PBEsol gives Ti2Fe4SnC (titanium iron tin carbide) [P4/mmm] (at 4 GPa) a volume change of -1.644 %. r²SCAN gives a two-dimensional (2D) nanosheet of Sn2HfTe4Se2 (same cell size and shape as Sn2GeTe4Se2) a WF of 5.34 eV. r²SCAN predicts that MoAlB MAB phase (at 15 GPa) has a calculated band gap of 0.00 eV. Experiment gives MoAlB (Cmcm) at ambient pressure a band gap of 0 eV (metallic, no gap). optB88-vdW gives CuAu-I-type GaSb0.5As0.5 (remark: without LO-TO splitting) a highest phonon wavenumber at q = 0 (without LO–TO splitting) of 234 cm^-1. PBEsol gives LiCaPbNbO6 [F-43m] a lowest optical phonon frequency at Γ (imaginary shown as negative) of -217.7 cm^-1. PBEsol predicts that HgB2CGe [Pmn21] has a density of states N(E) averaged over approximately EF ± 0.2 eV of 0.196 states/eV per atom. LDA predicts that CsRbLi4Cl6 (cesium rubidium lithium chloride) [C2/m] has an effective mass of electrons of 0.42 m₀. PBEsol gives CoIn2TiO6 [P-6m2] a net magnetization of 0.12 Bohr magnetons per atom. PBEsol predicts that alpha-MgH2 [P42/mnm] has a lowest optical phonon frequency at Γ (imaginary shown as negative) of 182.2 cm^-1 and a mean electronic dielectric constant ε∞ of 4.128. PBEsol predicts that FePtNi2 [P2/m] (+0.75% biaxial strain in the (010) plane) has a density of states N(E) averaged over approximately EF ± 0.4 eV of 0.952 states/eV per atom, a spin polarization near the Fermi level of -49.82 %, a largest on-site spin moment of 2.960 μ_B, a ΔE vs. the undeformed cell of 0.932 meV atom⁻¹ and a direction-averaged in-plane stress σip (positive for tension) of 1.857 GPa. PBE predicts that La2Au4AgAl [R-3m] has an E_form of -0.63 eV/atom. PET-OMat-S (machine-learned potential) predicts that Sc2MnFeO6 [Fm-3m] has a volume per atom of 10.6 Å^3/atom. MACE-MPA-0+D3(BJ) (machine-learned potential) gives MgTiO3 (magnesium titanium oxide) [C2/m] (+4.5% equibiaxial strain in (001)) a ΔE vs. the undeformed cell of 30.16 meV atom⁻¹ and a direction-averaged in-plane stress σip (positive for tension) of 8.184 GPa. LDA predicts that HfZr2Nb2N5 [I4mm] (at 5 GPa) has a density of states N(E) averaged over approximately EF ± 0.2 eV of 0.338 states/eV per atom. PBE gives alpha-BiFeO3 (+3% equibiaxial strain in (0001)) a unit-cell parameter a of 5.789 Å, a c-axis lattice parameter of 13.77 Å, a density of 7.796 g/cm^3, a mean distance to the closest neighbouring atom of 2.035 Å, a minimum first-shell coordination distance d_min of Bi of 2.287 Å and a d_max from Bi to its first coordination shell of 2.583 Å. Experimentally, unstrained BiFeO3 (R3c) has a density of 8.4 g/cm³. Experimentally, unstrained BiFeO3 (rhombohedral perovskite, R3c) has a = 5.581, c = 13.876 Å (powder, calcined at 800 C, multiphase sample, XRD Rietveld). optB86b-vdW predicts that cubic perovskite BaTiO3 has a volume per atom of 12.9 Å^3/atom. When it is measured, the volume is 12.86 Å³/atom (diffraction). PBEsol gives TaW2MoN4 (tantalum tungsten molybdenum nitride) [P-3m1] an E_form of -0.65 eV/atom. r²SCAN predicts that GeSi2 [P3m1] has an isotropic shear modulus μ (Hill approximation) of 66.04 GPa, a polycrystalline Young's modulus (Hill) of 159.0 GPa, an elastic tensor component C11 of 186.0 GPa, an elastic tensor component C12 of 46.43 GPa and an elastic tensor component C13 of 36.32 GPa. PBE gives ordered InGa0.5Al0.5S3 [P-6m2] (at 1 GPa) a directionally averaged hole effective mass (harmonic mean) of 0.816 m₀. vdW-DF gives hexagonal GeSb4Te7 [P-3m1] a calculated lowest direct band-gap energy E_dir of 0.386 eV. PBE predicts that Tl2Ag2SnS4 (thallium silver tin sulfide) [Ibam] has a directionally averaged hole effective mass (harmonic mean) of 1.208 m₀. PBEsol+SOC predicts that a two-dimensional (2D) nanosheet of ordered ReMoS2.5Se1.5 (remark: doubtful) has an ionization potential of 4.43 eV. PET-MAD-S 1.6 (machine-learned potential) predicts that ordered Ta0.5Nb0.5N [Pmmn] has a lowest optical phonon frequency at Γ (imaginary shown as negative) of 29.42 cm^-1. r²SCAN gives a sheet of MoS3 (+1.5% uniaxial strain along a shortest lattice vector) (remark: doubtful: the cells may differ in a second way, such as a distortion that only some of them made, so their differences needn't come from the stated change) a calculated lowest direct band-gap energy E_dir of 1.451 eV.